First-principles data

PBE+D3(BJ) run on ordered Sb2S0.5Te2.5 in #6, under uniaxial strain of -3% in the [001] direction finished: unit-cell edge length a = 7.317 Å, lattice parameter b = 4.258 Å, c-axis lattice parameter = 9.866 Å, density = 6.422 g/cm3, mean NN distance = 2.909 Å, d_min(Te–first shell) = 2.971 Å
PET-MAD-S 1.6 (machine-learned potential) run on Cu3AsSe4 in I-42m finished: V/N = 21.4 Å^3/atom
DFT (PBEsol) run on Ag2Co3F8 in #166 finished: largest on-site spin moment = 2.605 μB
r2SCAN meta-GGA run on CsCu2Cl3 in #63, biaxially strained by +1.6% in the (001) plane (remark: doubtful) finished: hole conductivity effective mass (directional harmonic mean) = 4.225 m₀
DFT (PBEsol) run on InY2AlN4 in P3m1, P3m1 order with 10% unlike pairs finished: relative energy taking the P3m1 atomic ordering with 40% unlike-species pairs as zero = -12.50 meV atom⁻¹
DFT (PBEsol) run on Sn7Si5 in #156, under uniaxial strain of -1.2% in the [11-20] direction finished: unit-cell edge length a = 4.254 Å, c-axis lattice parameter = 21.50 Å, density = 4.831 g/cm3, mean NN distance = 2.584 Å, d_min(Sn–first shell) = 2.593 Å, distance from tin to the furthest atom in its first coordination sphere = 2.785 Å
TPSS run on CrBrCl in #129 finished: electronic DOS in a window of about ±0.2 eV centered on the Fermi energy = 1.413 states/eV per atom, spin polarisation of the electronic states near the Fermi level = 100 %, largest on-site spin moment = 3.836 μB
r2SCAN meta-GGA run on Pd2Ni2SiGe3 in #6, under uniaxial strain of -1.5% in the [100] direction finished: distance from silicon to the furthest atom in its first coordination sphere = 2.714 Å, avg. transverse strain εT = 0.580 %
DFT (PBE) run on CuInHf2O6 in #123 finished: computed band gap = 0.00 eV
DFT (PBEsol) run on Ti4InAlN2 in #187, biaxially strained by +1.2% in the (11-20) plane finished: unit-cell edge length a = 3.032 Å, c-axis lattice parameter = 13.89 Å, density = 5.476 g/cm3, mean NN distance = 2.283 Å, d_min(Al–first shell) = 2.849 Å, distance from aluminum to the furthest atom in its first coordination sphere = 3.032 Å
r2SCAN meta-GGA run on hexagonal cadmium telluride finished: computed band gap = 1.20 eV [observed: CdTe (P63mc): band gap 1.47 eV (film, UV-Vis absorption)]
r2SCAN meta-GGA run on SrPbTi2O6 in #123, biaxially strained by +0.75% in the (001) plane finished: strain along the (001) plane normal = -0.517 %